Within PBEsol, Ni₅Pd [C2/m] (AFM, alternating (010) planes) is found to have a magnetic moment of 0.00 μB per atom. Within BEEF-vdW, RhNiCsCl₆ [P-31m] is found to have a magnetic moment of 0.19 μB per atom. Within LDA, MnLaNP [P4/nmm] (+3% isotropic strain within the (001) plane) is found to have a magnetic moment of 0.05 μB per atom. RhCo₂Fe [Pmm2] was studied in BLYP (remark: not the ground state), where its magnetic moment equals 1.46 μB per atom. Within PBEsol, BiFeO₄ [I4₁/a] (at 1.5 GPa) is found to have a magnetic moment of 0.50 μB per atom. VHfTaO6 [P42nm] was studied in SCAN+rVV10, where its magnetic moment equals 0.22 μB per atom. InRuO₄ [P2₁/c] (+3% (001) biaxial strain, out-of-plane dimension fixed) was studied in HSE06, where its magnetic moment equals 0.50 μB per atom. Within vdW-DF-cx, GaCo₆Mn₅ [Cmmm] is found to have a magnetic moment of 1.67 μB per atom. pyrochlore Lu2V2O7 [Fd-3m] (spins ferromagnetic) was studied in HSE06, where its magnetic moment equals 0.18 μB per atom. In experiments on Lu2V2O7 (Fd-3m), the net moment is 0.176 μB/atom (at 5 K, by magnetisation measurements, on a polycrystal). Within HSE06, SnZn₂Ir₄Fe [P4/mmm] is found to have a magnetic moment of 0.57 μB per atom. Within r2SCAN, ZnPdCo₂Sc₄ [R-3m] (magnetic ordering: ferromagnetic) is found to have a magnetic moment of 0.12 μB per atom. Al₂FeLa₃O₉ [Cmmm] (ε_[010] = -0.8%, uniaxial) was studied in r2SCAN, where its magnetic moment equals 0.33 μB per atom. Pt₅NiRh₄ [P3m1] was studied in PBEsol, where its magnetic moment equals 0.26 μB per atom. Within HSE03, RuMg₆S₆O₂ [I4/mmm] is found to have a magnetic moment of 0.13 μB per atom. Within PBEsol, SnCuCo [I4mm] (at 8 GPa) is found to have a magnetic moment of 0.21 μB per atom. Within HSEsol, AgCo₃Ca₂ [R-3m] is found to have a magnetic moment of 0.76 μB per atom. Cu₁₀Ni₅Co [Cmmm] was studied in TM, where its magnetic moment equals 0.17 μB per atom. CoPtCu5 [R3m] (-1.2% biaxial strain in the (0001) plane) was studied in PBEsol, where its magnetic moment equals 0.22 μB per atom. Within HSE06, VTa₂HfO₈ [C222] (at 3 GPa) is found to have a magnetic moment of 0.24 μB per atom. KNiRhCl6 [P-31m] was studied in PBEsol+SOC, where its magnetic moment equals 0.17 μB per atom. Within HISS, FeSi₂ [P6/mmm] is found to have a magnetic moment of 1.06 μB per atom. Within PBEsol, ErLiS₂ [R-3m] is found to have a magnetic moment of 0.74 μB per atom. Within r2SCAN, K2BaIrO4 [I-4m2] (-2% biaxial strain in the (001) plane) is found to have a magnetic moment of 0.00 μB per atom. Within LAK, Cr₂VTiN₄ [Pmmm] is found to have a magnetic moment of 0.69 μB per atom.